compound, symmetry, expt., functional, result
spinel ZnGa2O4, Fd-3m, "thermal conductivity = 19.46 W/(m K) (polycrystal, 295 K), thermal conductivity = 22.13 W/(m K) (spinel, single crystal, 298 K)", HSE06, "aa component of the lattice thermal conductivity tensor at room temperature (phonon Boltzmann equation, DFT-HSE06) 23.32 W/m·K; HSE06-BTE κl ∥ b at room temperature 23.32 W/m·K; c-axis κl at room temperature obtained by solving the BTE at the HSE06 level 23.32 W/m·K; Λ at κ_cum/κL = 0.5 (HSE06 phonon BTE, 300 K) 182.2 nm; average isotopically pure lattice thermal conductivity at room temperature (BTE, HSE06) 23.68 W/m·K; four-phonon scattering fraction for heat-carrying phonons at room temperature (BTE, HSE06) 4.2 %"
SnZrCa2N4(01-18), #166, -, r2SCAN+rVV10, surface energy 1.20 J m-2